formula  symmetry  case  theory  result  measured
AlB$_{5}$N$_{6}$  P3m1  +1.5% (0001) biaxial strain  GGA-PBEsol  lowest Γ-point phonon frequency excluding acoustic modes (imaginary reported as negative) 155.6 cm⁻¹; directionally averaged lattice thermal conductivity κ$_{L}$ at 300 K 174.0 W/(m K); phonon thermal conductivity κ$_{ph}$ in the plane normal to c at 300 K 223.5 W/(m K); κ$_{l}$,avg (300 K, no isotope scattering) 210.4 W/(m K)  -
TaSiAs  P4/nmm  -  GGA-PBEsol  atomic volume 16 Å³ per atom  volume = 16.03 Å³/atom (diffraction)